DFT results

ordered Cd0.5Hg0.5S [P-4m2], -2.25% biaxial strain in the (001) plane; GGA-PBE; lowest optical phonon at the zone centre (negative if imaginary): 32.64 cm⁻¹
TiCo2Al [P4/mmm], -2.4% uniaxial strain along [001]; GGA-PBEsol; mean transverse strain: 0.696 %
Se [P3121]; PBE+D3(BJ); volume: 24.4 Å³ per atom; vs experimental value: volume = 26.10 Å³/atom (diffraction)
In4TeSeS2 [Fmm2]; MACE-MPA-0 (machine-learned potential); formation energy: -0.40 eV per atom
ilmenite-type MnSnO3, +1.5% uniaxial strain along [1-100], other dimensions held; GGA-PBEsol; largest spin moment on one atom: 4.312 μB; energy relative to the unstrained cell: 2.050 meV/atom; uniaxial stress, positive in tension: 3.941 GPa
HfMgZn4 [Pmma], +1.5% biaxial strain in the (001) plane; PET-MAD-S 1.6 (machine-learned potential); volume: 16.3 Å³ per atom
In2AlN2As [P3m1]; PBEsol+D3(BJ); density of states within about 0.2 eV of the Fermi level: 0.201 states/eV per atom
NaZn2Ge2 [I4/mmm], +2% uniaxial strain along [001], other dimensions held; MACE-MPA-0 (machine-learned potential); lowest optical phonon at the zone centre (negative if imaginary): 23.76 cm⁻¹